Simulation summary

Crystal  Space group  Case  Method  Remark  Result  expt.
half-Heusler HfPtPb  F-43m, no. 216  -  AM05  -  hole conductivity effective mass (directional harmonic mean) 0.301 m0; shear modulus (VRH average) 59.31 GPa; E_VRH 156.2 GPa; c11 212.1 GPa; c12 106.8 GPa  -
CaSbAsO6  P-31m, no. 162  -  DFT (r2SCAN)  doubtful: two programs disagree under PBEsol  hole conductivity effective mass (directional harmonic mean) 4.064 m0  -
nickel orthosilicate spinel  -  -0.5% uniaxial strain along [111]  DFT (r2SCAN)  -  hole conductivity effective mass (directional harmonic mean) 1.354 m0; highest spin moment of any atom 1.663 μ_B; strain energy 0.236 meV atom⁻¹; tension-positive uniaxial stress -1.352 GPa  unstrained Ni2SiO4 (Pnma): ordered moment = 2.08 μB (for Ni, 2 K, neutron powder diffraction)
ScPb2TaO6  P4/mmm, no. 123  at 8 GPa  DFT (r2SCAN)  doubtful  hole conductivity effective mass (directional harmonic mean) 0.493 m0  -
ScCa2TaO6  Fm-3m, no. 225  on the lattice of ScPb2TaO6  TPSS  doubtful  hole conductivity effective mass (directional harmonic mean) 1.311 m0  -
C5H8NO3PS  P21/c, no. 14  -  TASK  doubtful  hole conductivity effective mass (directional harmonic mean) 5.577 m0  -
Be3CdHg3S7  R3m  -0.5% uniaxial strain along [0001]  DFT (PBEsol)  -  hole conductivity effective mass (directional harmonic mean) 0.235 m0; strain energy 0.202 meV atom⁻¹; tension-positive uniaxial stress -0.603 GPa  -
YGaN2  P-3m1, no. 164  -  DFT (r2SCAN)  -  hole conductivity effective mass (directional harmonic mean) 0.487 m0; median optical excitation energy 5.338 eV  -
C7H6ClN3O4S2  P1  +1.5% biaxial strain in the (001) plane  r2SCAN+D3(BJ)  doubtful  hole conductivity effective mass (directional harmonic mean) 5.333 m0  -
Pb4H8N2S2  C2/c  -  rVV10  doubtful  hole conductivity effective mass (directional harmonic mean) 0.663 m0  -
SrPbH2O2ClBr  P3m1, no. 156  +0.8% uniaxial strain along [11-20]  DFT (r2SCAN)  -  hole conductivity effective mass (directional harmonic mean) 1.848 m0; strain energy 0.135 meV atom⁻¹; tension-positive uniaxial stress 0.341 GPa  -
Al2B2N3As  Imm2, no. 44  -  HLE16  -  hole conductivity effective mass (directional harmonic mean) 0.754 m0  -
UBi2O6  P-3m1, no. 164  +3% biaxial strain in the (0001) plane, other dimensions held  DFT (r2SCAN)  -  hole conductivity effective mass (directional harmonic mean) 2.214 m0; strain energy 26.96 meV atom⁻¹; mean in-plane stress σ∥ (positive = tensile) 9.614 GPa  -
CsMg2I5  C2  -  HSE12+SOC  doubtful  hole conductivity effective mass (directional harmonic mean) 1.235 m0  -
K2Mg2SbBi  P4mm, no. 99  -  DFT (r2SCAN)  -  hole conductivity effective mass (directional harmonic mean) 0.522 m0; shear modulus (VRH average) 15.35 GPa; E_VRH 37.93 GPa; c11 56.67 GPa; c12 6.92 GPa  -
zinc-blende AlAs  F-43m  -  DFT (PBEsol)  -  hole conductivity effective mass (directional harmonic mean) 0.233 m0  -
ordered GeSe0.5Te0.5  Pmn21, no. 31  -  rev-vdW-DF2  doubtful: the gap is so narrow that the bands may be inverted  hole conductivity effective mass (directional harmonic mean) 0.219 m0  -
AgLi2IrH6  P-3m1, no. 164  -  DFT (LDA)  -  hole conductivity effective mass (directional harmonic mean) 0.562 m0; c11 71.92 GPa; c12 14.69 GPa; c13 2.64 GPa; c33 232.5 GPa  -
ZnHF  Pmn21  -  WC  -  hole conductivity effective mass (directional harmonic mean) 0.536 m0; median optical excitation energy 5.540 eV  -
Al3B3P4As2  P3m1, no. 156  -  MS2  -  hole conductivity effective mass (directional harmonic mean) 0.376 m0  -
ScSb3Se4Te2  Cm, no. 8  -3% uniaxial strain along [010]  r2SCAN+rVV10  -  hole conductivity effective mass (directional harmonic mean) 0.588 m0  -
C6H4BCl3N2Se  C2/m  at 6 GPa  r2SCAN+D3(BJ)  -  hole conductivity effective mass (directional harmonic mean) 1.378 m0  -
C4H6N2S2Sn  Pmmn  at 1 GPa  r2SCAN+D3(BJ)  doubtful  hole conductivity effective mass (directional harmonic mean) 3.884 m0  -
ordered Mg0.5Hg0.5MnTe2  R3m, no. 160  -  DFT (r2SCAN)  not the ground state  hole conductivity effective mass (directional harmonic mean) 0.254 m0; highest spin moment of any atom 4.617 μ_B  -
Be2CuGaTe4  I-42m, no. 121  -  MS2  -  hole conductivity effective mass (directional harmonic mean) 0.275 m0  -
CaNiO2  P4/mmm, no. 123  -  DFT (PBEsol)  -  hole conductivity effective mass (directional harmonic mean) 2.213 m0; highest spin moment of any atom 1.353 μ_B  -
CsSr2BiO5  Immm  on the lattice of RbSr2BiO5  LMBJ  doubtful  hole conductivity effective mass (directional harmonic mean) 3.506 m0  -
CsK2TlCl4  P2/m, no. 10  +0.5% biaxial strain in the (010) plane  DFT (PBEsol)  -  hole conductivity effective mass (directional harmonic mean) 1.759 m0; median optical excitation energy 8.614 eV; strain energy 0.099 meV atom⁻¹; mean in-plane stress σ∥ (positive = tensile) 0.151 GPa  -
C12H8AgN5O3  C2  -  TASK  -  hole conductivity effective mass (directional harmonic mean) 4.771 m0  -
Ge6H22N2O6P2  P21/c, no. 14  -  vdW-DF-C09  doubtful  hole conductivity effective mass (directional harmonic mean) 3.640 m0  -
KCaSbCl6  P312, no. 149  -  DFT (PBEsol)  doubtful: two programs disagree under PBEsol  hole conductivity effective mass (directional harmonic mean) 5.074 m0  -
MgZn3STe3  Amm2  +1% uniaxial strain along [100]  DFT (PBEsol)  -  hole conductivity effective mass (directional harmonic mean) 0.247 m0; strain energy 0.422 meV atom⁻¹; tension-positive uniaxial stress 0.549 GPa  -